Computed values

According to PET-OMat-S (machine-learned potential), RuW3 in P2/m (+1.2% shear strain between [010] and [100]) has a strain energy per atom of 0.772 meV per atom and a shear stress σs of 1.304 GPa.

According to DFT-PBEsol, Tl2BiAsSnS6 in P3 (remark: doubtful: it includes the strain energy of another functional's geometry) has an E_f of -0.33 eV/atom.

At the DFT-r2SCAN level, fcc Ir (at 5 GPa) shows a unit cell dimension a of 3.837 angstrom, a calculated density of 22.60 g/cm^3, an average nearest-neighbor distance of 2.713 angstrom, a minimum first-shell distance around Ir of 2.713 angstrom, a longest Ir–neighbour distance in the first coordination sphere of 2.713 angstrom and a (V − V0)/V0 of -1.273 %. Experimentally, Ir (Fm-3m) at ambient pressure has a = 3.839 Å. Experimentally, Ir (cubic, Fm-3m) at ambient pressure has a density of 22.5 g/cm³.

At the PET-OMAD-S (machine-learned potential) level, Pt2PdCoGe2Si2 in I4mm shows a V/N of 14.2 Å³/atom.

According to PET-MAD-S 1.6 (machine-learned potential), rock-salt TiN (+4.5% shear strain between [001] and [110]) has a lowest ω_opt(Γ) (< 0 if imaginary) of 534.9 cm-1.

According to PBE+U, ZnCdO2 in P3m1 (at 5 GPa) has a V/N of 13.6 Å³/atom.

According to DFT-PBEsol, SnHfO4 in Cmmm (+1% biaxial strain in the (001) plane) has a longest Sn–neighbour distance in the first coordination sphere of 2.094 angstrom and a lattice strain perpendicular to the (001) planes of -0.627 %.

At the r²SCAN+rVV10 level, Cu2InAlTe4 in I-4 shows a hole effective mass (harmonic mean over directions) of 0.208 m0.

According to DFT-PBEsol, InAgCs2Cl6 double perovskite has a lowest ω_opt(Γ) (< 0 if imaginary) of 35.80 cm-1 and a birefringence (ne − no) of 0.000.

At the DFT-PBE level, L12 Ni3Ge shows a ⟨vF⟩ of 1.630 10⁵ m/s.

According to DFT-PBE, Mo5TaN6 in C2/m (remark: doubtful: it includes the strain energy of another functional's geometry) has an E_f of -0.71 eV/atom.

According to DFT-PBEsol, ZnNiCr2 in P4/mmm (remark: not the ground state) has an E_f of 0.37 eV/atom.

According to DFT-PBEsol, V4CaCs2O12 in P4/mmm has an electron band mass of 2.10 m0.

At the PBE+D3(BJ) level, CuMgO2 in Amm2 (on the lattice of MgSnO2) shows an average nearest-neighbor distance of 2.067 angstrom and a mean Cu-site bond distance (CN = 5) of 2.208 angstrom.

At the DFT-r2SCAN level, a sheet of Nb2InScS4Se4 (+2% biaxial strain in its plane) shows a calculated energy gap of 0.25 eV.

According to DFT (LDA), RePdS4 in P2/m has an E_f of -0.46 eV/atom.